Calculated properties

Within r²SCAN+U, Ce1 Cs2 I6 Li1 [Fm-3m, #225] is found to have an E_VBM − E_VBM(opposite spin) of 0.44 eV and an opposite-spin CBM relative to the overall CBM of 0.91 eV.
PdGa4 [P-421c] was studied in r2SCAN, where its lightness in the CIE L*a*b* color space equals 88, its CIE a* equals 1, its CIELAB b* (+ yellow, − blue) equals 1 and its colour coordinate C* (CIELAB) equals 2.
Ni1 P2 Rh1 Sr1 [I-4m2, #119] was studied in r2SCAN, where its density of states at the Fermi energy equals 0.73 per eV per atom.
Within r²SCAN+rVV10, RbTl2PaCl8 [P2/m] is found to have an average Bader volume per Rb atom of 29.4 Å^3, an average Bader volume per Tl atom of 33.0 Å^3, an average Bader volume per Pa atom of 17.7 Å^3 and an average Bader volume per Cl atom of 33.0 Å^3.
B2 Co3 O6 [P2_12_12, #18] was studied in r²SCAN+U shifted to the HSE06 gap, where its refractive index in the long-wavelength limit equals 1.85, its optical permittivity ε_opt equals 3.42, its real part of the complex refractive index at 589 nm equals 1.88, its long-wavelength Δn equals 0.027, its birefringence Δn at 589 nm equals 0.029 and its Abbe value equals 43. Experimentally, B2 Co3 O6 (Pnnm) has a refractive index of 1.89 (at 589 nm, greatest principal value).
Within r²SCAN+U shifted to the HSE06 gap, Cu2 Ni1 O24 P6 Ti3 [P1, #1] is found to have a refractive index in the long-wavelength limit of 1.83, an optical permittivity ε_opt of 3.35, a real part of the complex refractive index at 589 nm of 1.89, a long-wavelength Δn of 0.102, a birefringence Δn at 589 nm of 0.137 and an energy at which direct absorption first reaches 1 per micrometre of 2.68 eV.
In3 K2 [I4/mmm, #139] was studied in r2SCAN, where its potassium 3p occupation number per atom equals 6.0, its occupied K 3p band center relative to the valence band maximum equals -15.67 eV, its indium 5s occupation number per atom equals 1.2, its occupied In 5s band center relative to the valence band maximum equals -5.15 eV, its indium 5p occupation number per atom equals 2.3 and its occupied In 5p band center relative to the valence band maximum equals -2.09 eV.
CoS2 [C2/m] was studied in r2SCAN, where its cell volume per atom equals 14.3 Å^3/atom. When CoS2 (Pa-3) is measured, the volume is 14.16 Å³/atom (295 K, diffraction).
Within HSE06, C6H8N6 [C2/c, #15] is found to have a computed E_g (direct) of 4.72 eV and a computed E_gap with SO coupling of 4.60 eV.
Within r²SCAN+rVV10 shifted to the HSE06 gap, C4H14Cl4N2Sn [P21/c] is found to have an energy at which direct absorption first reaches 1 per micrometre of 5.12 eV, a computed optical absorption onset relative to E_g of 0.07 eV, an energy at which direct absorption first reaches 10 per micrometre of 5.49 eV, a direct-transition absorption coefficient α(589 nm) of 0.00 per μm and a limiting efficiency of a 0.5-micrometre-thick solar cell based on the direct absorption spectrum of 0.0 %.
Within r²SCAN+rVV10, Cd1 Cs1 La1 Po3 [Cmcm, #63] is found to have a cell volume per atom of 41.3 Å^3/atom.
Within r2SCAN, Pt6Zn5Ge [Immm] is found to have a platinum 5d occupation number per atom of 9.3, a platinum 5d band centre (filled states only, Fermi level at zero) of -3.64 eV, a zinc 3d occupation number per atom of 10, a zinc 3d band centre (filled states only, Fermi level at zero) of -7.62 eV, a germanium 4s occupation number per atom of 1.5 and a germanium 4s band centre (filled states only, Fermi level at zero) of -10.22 eV.